Simulation summary

We ran r²SCAN on the (11-20) facet of europium gold arsenide EuAuAs (P6_3/mmc) (slab thickness = 8.8 Å) and found that its surface energy is 0.88 J m⁻².

We ran PBEsol on a Sn atom occupying a Co lattice site in cobalt nickel gold nitride CoNi2AuN (P4/mmm) (1 out of 6) and found that its density of states N(E) averaged over approximately E_F ± 0.4 eV is 1.019 states/eV per atom, its near-E_F spin polarization is -37.48 %, its net spin magnetisation per cell is 7.428 μB and its maximum atom-resolved spin moment is 1.223 μB.

When the Y-Rh-Zn compound Y6RhZn5 (Cmmm) is calculated with PBEsol, the V/N is 21.3 Å3/atom.

We ran HSE06 on the neutral O self-interstitial in barium strontium aluminum oxide BaSrAl4O8 (Imm2) (28-atom supercell, elemental reference states) (remark: doubtful: it includes the strain energy of another functional's geometry) and found that its defect formation energy is 1.34 eV.

When a neutral missing Ni atom (next to 4 Fe and 8 Ni) in iron nickel germanide FeNi6Ge (P4/mmm) (32-atom supercell, elemental reference states) is calculated with PBEsol, the defect formation energy is 2.04 eV.

We ran r²SCAN on the strontium titanium cobalt oxide Sr4TiCoO8 (Cmmm) (remark: doubtful: the run may have ended in a false, metastable or unconverged electronic or spin state) and found that its calculated bandgap energy is 0.00 eV.

We ran HISS on the (100) facet of Co-Ag-Cu compound Co2AgCu (I4/mmm) (slab thickness = 3.6 Å) (remark: doubtful: it includes the strain energy of another functional's geometry) and found that its surface energy is 1.21 J m⁻².

We ran r²SCAN on the (010) facet of lanthanum gallium selenide LaGaSe2 (Pmc2_1) (slab thickness = 11.6 Å) and found that its surface energy is 0.81 J m⁻².

When the Co-Mg-In compound CoMg3In (P4/mmm) is calculated with PBEsol, the density of states N(E) averaged over approximately E_F ± 0.4 eV is 0.533 states/eV per atom and the largest normal-mode wavenumber at the simulation cell's Brillouin-zone center is 396.8 cm^-1.

When Co substituting for Zn in ilmenite-type ZnGeO3 (R-3) (12.5% Co) is calculated with HISS, the calculated maximum bandgap in the neighbourhood of the Fermi energy is 5.280 eV, the calculated HOMO-LUMO gap is 5.280 eV, the net spin magnetisation per cell is 3 μB and the maximum atom-resolved spin moment is 2.695 μB.

When the (110) surface of Sc3Ru2Ir (P4/mmm) (6.7 Å film) is calculated with PBEsol, the surface energy is 2.18 J m⁻².

When a neutral missing Mn atom in a sheet of manganese tin sulfide MnSnS4 (cell size N_atoms = 36) is calculated with PBEsol, the work function φ is 6.32 eV.

When the yttrium scandium aluminum nitride YScAl4N6 (Pm) is calculated with PBEsol, the crystallographic density D_x is 4.535 g/cc, the average nearest-neighbor distance is 2.090 Å, the lattice parameter a is 5.260 Å, the lattice parameter b is 3.046 Å, the c is 7.445 Å and the ∠(a, c) of the conventional cell is 90.17 °.

When the (010) facet of V-Rh compound V2Rh3 (Immm) (slab thickness = 3.6 Å) is calculated with HISS, the density of states N(E) averaged over approximately E_F ± 0.2 eV is 0.466 states/eV per atom.

We ran HSE06 on Li4La3SbO8 (I4mm) and found that its ΔE_f is -2.48 eV atom⁻¹.

We ran HSE06 on the (010) surface of SrMgH4 (Cmc21) (6.6 Å film) and found that its vertical distance between the film's topmost and bottommost nuclei is 5.268 Å and its minimum interatomic distance is 1.853 Å.

We ran AM05 on Hf3Ni4Ge2Si2 (Immm) (remark: doubtful: it includes the strain energy of another functional's geometry) and found that its ΔE_f is -0.87 eV atom⁻¹.

When the (110) facet of Sc-Ni-Al compound ScNiAl4 (P2_1/m) (slab thickness = 7.6 Å) is calculated with PBEsol, the work function φ is 4.09 eV.

When the (010) facet of lead tin telluride PbSn2Te3 (Immm) (slab thickness = 9.5 Å) is calculated with SCAN+rVV10 (remark: doubtful: it includes the strain energy of another functional's geometry), the surface energy is 0.34 J m⁻².

We ran HSE06 on YCuHf2N4 (Cmcm) and found that its incompressibility is 209 GPa.

When Pt substituting for Fe (site 2 of 4) in Sc3Fe8Ga (R3m) (12.5% Pt) is calculated with HSE12, the density of states N(E) averaged over approximately E_F ± 0.4 eV is 0.330 states/eV per atom, the near-E_F spin polarization is -13.04 %, the net spin magnetisation per cell is 18.09 μB and the maximum atom-resolved spin moment is 3.215 μB.

We ran PBEsol on a Te atom occupying a P lattice site (9-fold site) in palladium phosphide Pd2P (Cmc2_1) (8.33% Te-doped) and found that its lattice parameter a is 3.237 Å, its lattice parameter b is 16.75 Å, its c is 6.432 Å, its avg. dopant–NN distance (9 neighbors) is 2.694 Å and its volume change per atom is 2.293 %.

When AgAuAl2STe3 (P1) is calculated with EV93, the calculated bandgap energy is 1.18 eV.

We ran r²SCAN on the (111) facet of yttrium indium carbide Y6In2C (Fm-3m) (slab thickness = 16.8 Å) and found that its work function φ is 3.64 eV.

When a Cl atom occupying a H lattice site in cubic potassium hexahydridosilicate (Fm-3m) (1 out of 24) is calculated with r²SCAN, the calculated maximum bandgap in the neighbourhood of the Fermi energy is 2.693 eV and the calculated HOMO-LUMO gap is 2.693 eV.

When a sheet of Hf5SSe8Te (Cm) (number of layers: 1) is calculated with r2SCAN+D3(BJ), the E_vac − E_CBM is 4.88 eV.

When neutral antisite Ni on the Co sublattice in Fe-Co-Pt-Ni compound FeCoPtNi (I-4m2) (32-atom supercell, elemental reference states) is calculated with PBEsol, the defect formation energy is -0.14 eV.

When an As atom occupying a Se lattice site (site 3 of 5) in Hf2Sn2S3Se5 (P3m1) (1 out of 15) is calculated with LDA (remark: doubtful: it includes the strain energy of another functional's geometry), the ΔE_sub is 1.95 eV.

When sulvanite (Cu3VS4) is calculated with PBEsol, the V/N is 18.7 Å3/atom. In the lab, it shows a volume of 19.59 Å³/atom (diffraction).

When a Co atom occupying a Mg lattice site in magnesium iron oxide Mg2FeO4 (I4_1/amd) (1 out of 8) is calculated with r2SCAN-L, the density of states N(E) averaged over approximately E_F ± 0.4 eV is 0.344 states/eV per atom, the near-E_F spin polarization is 98.34 %, the net spin magnetisation per cell is 17 μB and the maximum atom-resolved spin moment is 3.507 μB.

When Cu substituting for Ag (next to 10 Ag and 2 Sn) in Ag5Sn (R32) (1 in 20) is calculated with PBEsol, the density of states N(E) averaged over approximately E_F ± 0.4 eV is 0.271 states/eV per atom.

When a neutral missing Cu atom (next to 4 Cu and 4 Pt) in Ba-Pt-Cu compound Ba2Pt5Cu5 (Pmmm) (24-atom supercell, elemental reference states) is calculated with r²SCAN, the defect formation energy is 1.47 eV.